Simulation summary

At the HSE06 hybrid DFT level, TlCrSnS4 (thallium chromium tin sulfide) in Pm, no. 6 shows a calculated direct band gap of 2.07 eV.

According to HSE06 hybrid DFT, Ba3Mo2O7 (barium molybdenum oxide) in I4/mmm, no. 139 has a calculated direct band gap of 1.44 eV.

According to HSE06 hybrid DFT, Sr3Al2O6 (strontium aluminum oxide) in Cm, no. 8 has a calculated direct band gap of 5.12 eV. Experimentally, Sr3Al2O6 (Pa-3) has a band gap of 6.3 eV.

At the HSE06 hybrid DFT level, Li2CN2 in I4/mmm, no. 139 shows a calculated direct band gap of 4.88 eV.

At the HSE06 hybrid DFT level, Zn3BeS4 (zinc beryllium sulfide) in I-42m, no. 121 shows a calculated direct band gap of 3.92 eV, a mass density of 3.77 g/cm^3 and a decomposition energy (negative if stable) of 16 meV/atom.

According to HSE06 hybrid DFT, SmTiO3Cl in C2/m (remark: 4f levels left out) has a calculated direct band gap of 5.05 eV and a calculated fundamental gap including spin–orbit effects of 5.02 eV.

According to HSE06+D3, AsTeSe in C2/m, no. 12 has a calculated direct band gap of 0.25 eV, a mass density of 6.02 g/cm^3 and a decomposition energy (negative if stable) of 49 meV/atom.

At the HSE06 hybrid DFT level, Au2GeF8 in P-1, no. 2 shows a calculated direct band gap of 3.02 eV.

At the HSE06 hybrid DFT level, Mg2InSbO6 in R3, no. 146 shows a calculated direct band gap of 4.26 eV, a calculated fundamental gap including spin–orbit effects of 4.16 eV, a mass density of 5.64 g/cm^3 and a decomposition energy (negative if stable) of 7 meV/atom. In the lab, Mg2InSbO6 (rhombohedral Mg3TeO6 type, R-3) shows a density of 5.43 g/cm³ (X-ray density).

According to r2SCAN meta-GGA, SmZnPO in R-3m (remark: 4f levels left out) has a calculated direct band gap of 1.70 eV.

At the HSE06 hybrid DFT level, GeSiTe3 in R3 shows a calculated direct band gap of 1.46 eV.

At the HSE06 hybrid DFT level, Ca2Bi2Se5 (calcium bismuth selenide) in P-3m1, no. 164 shows a calculated direct band gap of 1.30 eV.

According to HSE06 hybrid DFT, Cu2InBS4 in I-4, no. 82 has a calculated direct band gap of 2.50 eV, a calculated fundamental gap including spin–orbit effects of 2.45 eV, a mass density of 4.47 g/cm^3 and a decomposition energy (negative if stable) of 23 meV/atom.

According to HSE06 hybrid DFT, Ag2CuAsS4 in I-4 has a calculated direct band gap of 1.55 eV, a calculated fundamental gap including spin–orbit effects of 1.53 eV, a mass density of 4.69 g/cm^3 and a decomposition energy (negative if stable) of 6 meV/atom.

At the HSE06+D3 level, PbFCl-type BiOBr shows a calculated direct band gap of 3.30 eV, a calculated fundamental gap including spin–orbit effects of 2.67 eV, a mass density of 8.45 g/cm^3 and a decomposition energy (negative if stable) of -94 meV/atom. Experimentally, BiOBr (P4/nmm) has a smallest direct gap of 3.0 eV (293 K, optical absorption), a band gap of 2.7 eV (matlockite, indirect, approximate value) and a density of 8.082 g/cm³ (tetragonal, 288 K).

At the HSE06 hybrid DFT level, MgCdBe2Se4 in I-42m shows a calculated direct band gap of 3.21 eV.

At the HSE06 hybrid DFT level, chalcopyrite CuAlS2 in I-42d, no. 122 shows a calculated direct band gap of 3.15 eV, a mass density of 3.44 g/cm^3 and a decomposition energy (negative if stable) of -89 meV/atom. In experiments on it, the band gap is 3.49 eV (300 K, optical) and the density is 3.47 g/cm³ (chalcopyrite).

At the HSE06 hybrid DFT level, SrCl2·6H2O in P321, no. 150 shows a calculated direct band gap of 6.51 eV.

According to optB86b-vdW, GeS2 in P63mc has a calculated direct band gap of 0.80 eV.

At the HSE06 hybrid DFT level, Sr2Al6O11 (strontium aluminum oxide) in Pnnm, no. 58 shows a calculated direct band gap of 5.93 eV.

At the HSE06 hybrid DFT level, Na2AsTe3 in P2_1/c, no. 14 shows a calculated direct band gap of 1.41 eV.

At the HSE06 hybrid DFT level, Mg3HgS4 (magnesium mercury sulfide) in P-43m, no. 215 shows a calculated direct band gap of 2.99 eV, a mass density of 3.56 g/cm^3 and a decomposition energy (negative if stable) of 17 meV/atom.

At the HSE06 hybrid DFT level, wurtzite-stannite Cu2MgSiSe4 shows a calculated direct band gap of 2.11 eV, a mass density of 4.61 g/cm^3 and a decomposition energy (negative if stable) of -16 meV/atom. Experiment gives it a density of 4.676 g/cm³ (orthorhombic, single crystal, calculated from X-ray cell).

At the HSE06 hybrid DFT level, Na3SbO4 in P2/c, no. 13 shows a calculated direct band gap of 4.21 eV.

According to HSE06 hybrid DFT, MgAl2O4 (magnesium aluminum oxide) in P2_1/m, no. 11 has a calculated direct band gap of 6.63 eV.

At the HSE06 hybrid DFT level, Al2TeSe2 in I41md shows a calculated direct band gap of 3.39 eV.

According to HSE06 hybrid DFT, AgAlTeS in Cc has a calculated direct band gap of 2.43 eV.

At the r2SCAN meta-GGA level, rhombohedral Al4C3 in R-3m shows a calculated direct band gap of 2.42 eV.

At the HSE06 hybrid DFT level, MnSn2O6 (manganese tin oxide) in Pbcn, no. 60 shows a calculated direct band gap of 3.16 eV and a calculated fundamental gap including spin–orbit effects of 3.15 eV.

At the HSE06 hybrid DFT level, Sr2Fe3O3Se2 in Pbam shows a calculated direct band gap of 3.22 eV.

At the HSE06 hybrid DFT level, BaGa2Se4 (barium gallium selenide) in Cccm, no. 66 shows a calculated direct band gap of 2.92 eV.

At the HSE06 hybrid DFT level, Lu2CdO4 (lutetium cadmium oxide) in Fd-3m, no. 227 shows a calculated direct band gap of 3.83 eV.